{"formula": "phosphorus trichloride", "sg": "P63", "case": "at p = 1.5 GPa", "xc": "HSE06+D3", "lowest q = 0 optical phonon frequency ν_opt (minus sign if imaginary) [cm-1]": 52.47}
{"formula": "NaRbSeO4", "sg": "I-4", "xc": "SevenNet-0 (machine-learned potential)", "enthalpy of formation [eV/atom]": -1.4}
{"formula": "SrZn2O3", "sg": "Immm", "case": "-4.5% (001) biaxial strain, out-of-plane dimension fixed", "xc": "RS-DDH", "calculated Eg [eV]": 3.6}
{"formula": "AlW2Mo5", "sg": "I4/mmm", "xc": "DFT (PBEsol)", "remark": "without LO-TO splitting", "highest Γ-point phonon frequency [cm-1]": 324}
{"formula": "In2Ga4NP4As", "sg": "P1", "case": "+0.5% biaxial strain parallel to (100)", "xc": "DFT (PBEsol)", "remark": "without LO-TO splitting", "highest Γ-point phonon frequency [cm-1]": 531}
{"formula": "Li5Br4F", "sg": "R-3m", "xc": "DFT (r2SCAN)", "remark": "without LO-TO splitting", "highest Γ-point phonon frequency [cm-1]": 405}
{"formula": "Ba4Au2CuAgAs4", "sg": "Imm2", "xc": "DFT (r2SCAN)", "mean density of states in a window of roughly ±0.4 eV centred on EF [states/eV per atom]": 0.087, "highest zone-center phonon frequency of the computed cell [cm-1]": 185.1, "Ba2AuCuAs2–Ba2AuAgAs2 mixing energy (P-6m2 endmembers as reference) [meV per atom]": -3.081}
{"formula": "CaZnO2", "sg": "P3121", "xc": "BEEF-vdW", "enthalpy of formation [eV/atom]": -2.2}
{"formula": "ordered Mg0.5Hg0.5S", "sg": "Pmc21", "xc": "SOGGA11", "compression modulus [GPa]": 35}
{"formula": "AgCuAl6", "sg": "Cmmm", "xc": "DFT (r2SCAN)", "λ": 0.358, "mean free path le of conduction electrons at 300 K [nm]": 17.99}
{"formula": "hexagonal close-packed iridium", "case": "+3.6% biaxial strain parallel to (11-20)", "xc": "r²SCAN+SOC", "mean density of states in a window of roughly ±0.2 eV centred on EF [states/eV per atom]": 1.258, "average band velocity magnitude at EF [10⁵ m/s]": 4.664}
{"formula": "Mn2CoGa", "sg": "P4mm", "xc": "mTASK", "mean density of states in a window of roughly ±0.2 eV centred on EF [states/eV per atom]": 0.655, "average band velocity magnitude at EF [10⁵ m/s]": 3.311, "degree of spin polarisation around EF [%]": -55.48, "maximum spin magnetic moment on a single atom [μB]": 3.888}
{"formula": "MgCdPt2O6", "sg": "R3", "case": "constrained to the MgZnPt2O6 lattice", "xc": "AM05", "remark": "doubtful", "relative permittivity εr (electronic contribution, averaged over directions)": 10.39, "directionally averaged long-wavelength refractive index": 3.224}
{"formula": "Y2ZrNiCu2Al3", "sg": "Amm2", "xc": "DFT (r2SCAN)", "electron-phonon resistivity at 300 K [μΩ·cm]": 59}
{"formula": "Pd3PtGe", "sg": "Pm", "xc": "DFT (r2SCAN)", "ρ_calc [g/cm3]": 12.29, "mean nearest-neighbour distance [Å]": 2.482, "average distance between Pd and its 2 nearest neighbours [Å]": 2.484, "average distance between Pt and its 2 nearest neighbours [Å]": 2.485}
{"formula": "TiRhCuAl", "sg": "F-43m", "xc": "MACE-MPA-0 (machine-learned potential)", "enthalpy of formation [eV/atom]": -0.6}
{"formula": "Cu2Ni", "sg": "Cmcm", "xc": "AM05", "mean density of states in a window of roughly ±0.2 eV centred on EF [states/eV per atom]": 0.467}
{"formula": "LaPtSb", "sg": "F-43m", "xc": "optB88-vdW", "volume per atom [Å^3/atom]": 28}
{"formula": "strontium disulfide", "sg": "Immm", "case": "constrained to the BaS2 lattice", "xc": "hybrid DFT (HSE06)", "remark": "without LO-TO splitting", "highest Γ-point phonon frequency [cm-1]": 485, "lab value": "SrS2 (C2/c): highest zone-centre phonon 474 cm⁻¹ (nanostructure, Raman)"}
{"formula": "α-VIr", "case": "ε_[010] = -2.4%, uniaxial", "xc": "DFT (r2SCAN)", "lowest q = 0 optical phonon frequency ν_opt (minus sign if imaginary) [cm-1]": 125.0}
{"formula": "Zr2Nb", "sg": "I4/mmm", "xc": "HSE03+SOC", "calculated Eg [eV]": 0.0}
{"formula": "Y3AgGa2", "sg": "P4/mmm", "case": "constrained to the Sc3AgGa2 lattice", "xc": "r²SCAN+D3(BJ)", "mean density of states in a window of roughly ±0.2 eV centred on EF [states/eV per atom]": 0.598}
{"formula": "CuAl3", "sg": "P4/nmm", "case": "on the lattice of AgAl3", "xc": "r²SCAN-L", "mean density of states in a window of roughly ±0.2 eV centred on EF [states/eV per atom]": 0.360}
{"formula": "Ti4VPd3", "sg": "P4/mmm", "xc": "WC", "mean density of states in a window of roughly ±0.2 eV centred on EF [states/eV per atom]": 1.178}